| Compound | Space group | experimental value | Functional | Result |
|---|---|---|---|---|
| BiMgSe2I | C2/m | - | r²SCAN+rVV10 | calculated minimum direct band gap 2.03 eV |
| Hg2Zn2(SO4)3 | C2 | - | HSE | calculated minimum direct band gap 4.70 eV |
| AlNCl4 | C2/m | - | HSE | calculated minimum direct band gap 4.33 eV |
| Bi2SnSe4 | C2/m | - | HSE | calculated minimum direct band gap 0.77 eV |
| Te2S | C2 | - | r²SCAN | calculated minimum direct band gap 1.30 eV |
| Bi3O2SCl3 | P4mm | - | HSE | calculated minimum direct band gap 1.52 eV |
| Zn3SbBr3 | R3m | - | HSE | calculated minimum direct band gap 2.10 eV |
| TlBiGe2Se6 | P1 | - | HSE | calculated minimum direct band gap 2.27 eV |
| zirconium dichloride (ZrCl2) | P6_3/mmc | - | HSE06+D3 | calculated minimum direct band gap 2.05 eV; density 4.41 g/cm3 |
| zircon-type ScPO4 | I41/amd | - | HSE | calculated minimum direct band gap 6.99 eV |
| CsCd4As2I3 | C2 | - | HSE | calculated minimum direct band gap 1.45 eV; calculated energy gap including spin-orbit interaction 1.28 eV |
| sodium tungstate (Na2WO4) | Fddd | - | HSE | calculated minimum direct band gap 5.98 eV |
| K2TiP2 | Ibam | - | HSE | calculated minimum direct band gap 1.09 eV |
| BaAg2GeS4 | I-42m | - | HSE | calculated minimum direct band gap 2.16 eV |
| WS2 | P63/mmc | smallest direct gap 1.97 eV (roughly, as the A exciton's energy, at an unstated temperature, by spectroscopic ellipsometry, on exfoliated multilayer flakes), density 7.5 g/cm³ (hexagonal, 298 K) | HSE06+D3 | calculated minimum direct band gap 2.40 eV; density 8.19 g/cm3; energy relative to competing phases -911 meV per atom |
| YCuSnS3 | Cmcm | - | r²SCAN | calculated minimum direct band gap 1.84 eV |